{"formula": "InGa₂Al₃P₆", "sg": "P3m1", "xc": "r²SCAN+rVV10", "computed maximum gap around the Fermi energy [eV]": 1.499, "computed HOMO-LUMO gap [eV]": 1.499}
{"formula": "alpha-B", "sg": "R-3m", "case": "Cr substituting for B (7-fold site), 1 in 48", "xc": "DFT-PBEsol", "computed maximum gap around the Fermi energy [eV]": 0.501, "computed HOMO-LUMO gap [eV]": 0.501, "lab value": "undoped B (phase not stated): band gap = 1.55 eV (298 K)"}
{"formula": "Bi₂Ge₃O₉", "sg": "P6₃/m", "case": "Sr substituting for Bi, 1 in every 4 substituted", "xc": "DFT (LDA)", "computed maximum gap around the Fermi energy [eV]": 2.994, "computed HOMO-LUMO gap [eV]": 0.065}
{"formula": "rock-salt InN", "sg": "Fm-3m", "xc": "revM06", "computed maximum gap around the Fermi energy [eV]": 2.853, "computed HOMO-LUMO gap [eV]": 2.853, "lab value": "InN (P63mc): band gap = 0.7 eV (photoluminescence)"}
{"formula": "monazite-type CaSO₄", "case": "Se substituting for S, 1 in every 4 substituted", "xc": "DFT-HSE06", "computed maximum gap around the Fermi energy [eV]": 6.652, "computed HOMO-LUMO gap [eV]": 6.652}
{"formula": "huntite-type LaFe₃B₄O₁₂", "xc": "DD-RSH-CAM", "remark": "not the ground state", "computed maximum gap around the Fermi energy [eV]": 5.616, "computed HOMO-LUMO gap [eV]": 5.616, "maximum atom-resolved spin moment [μ_B]": 4.474}
{"formula": "Y₃Sc₄InN₈", "sg": "P4̄m2", "xc": "DFT-HSE06", "computed maximum gap around the Fermi energy [eV]": 1.328, "computed HOMO-LUMO gap [eV]": 1.328}
{"formula": "RuFeP₄", "sg": "P2/m", "xc": "DFT-HSE06", "computed maximum gap around the Fermi energy [eV]": 1.167, "computed HOMO-LUMO gap [eV]": 1.167}
{"formula": "CdSbO₃", "sg": "R3", "case": "Al substituting for Cd (site 1 of 2), 1 in every 8 substituted", "xc": "DFT-HSE06", "computed maximum gap around the Fermi energy [eV]": 2.080, "computed HOMO-LUMO gap [eV]": 0.000}
{"formula": "reidite (ZrSiO4)", "sg": "I41/a", "case": "Ir substituting for Si, 12.5% Ir", "xc": "DFT-HSE06", "remark": "doubtful", "computed maximum gap around the Fermi energy [eV]": 1.799, "lab value": "undoped ZrSiO4 (body-centred tetragonal, I41/amd): band gap = 6.5 eV (approximate)"}
{"formula": "In₅SnSb₃Te", "sg": "P1", "xc": "DFT-HSE06", "computed maximum gap around the Fermi energy [eV]": 0.210, "computed HOMO-LUMO gap [eV]": 0.210}
{"formula": "Ga₂Al₄P₃Sb₃", "sg": "P4̄m2", "xc": "DFT-HSE06", "computed maximum gap around the Fermi energy [eV]": 1.094, "computed HOMO-LUMO gap [eV]": 1.094}